Computed values

Formula; Space group; Case; lab value; Functional; Remark; Result
hexagonal Nb5CN4; P-6m2; -; -; MACE-MPA-0 (machine-learned potential); -; "modulus of rigidity (Hill average) 140.3 GPa; E_Hill 372.5 GPa; elastic modulus C11 579.6 GPa; elastic modulus C12 264.1 GPa; elastic modulus C13 221.2 GPa; elastic modulus C33 673.9 GPa"
BaScBO3F2; P-62c; -; -; GGA-PBEsol; -; E_f -3.3 eV atom⁻¹
CuAlNBr; R3m; -; -; PET-OMat-S (machine-learned potential); -; E_f 0.0 eV atom⁻¹
rhombohedral Ru4Ge3C; R3; +1.5% uniaxial strain parallel to [0001]; -; GGA-PBE; -; average strain perpendicular to the loading direction -0.325 %
2H-BaMnO3; P63/mmc; -; highest zone-centre phonon = 660 cm⁻¹ (300 K, Raman scattering); r²SCAN; without LO-TO splitting; maximum zone-center phonon frequency (no LO-TO splitting) 683 cm^-1
WTiO4; Cmmm; +1.5% biaxial strain in the (001) plane; -; revPBE; -; cell volume per atom 11 Å³/atom
cubic TaAl3; Pm-3m; -; -; SevenNet-0 (machine-learned potential); -; lowest ω_opt(Γ) (< 0 if imaginary) 161.6 cm^-1
tetragonal CoZn3Fe8O16; P-4m2; -; -; r²SCAN; -; maximum local spin moment 4.140 Bohr magnetons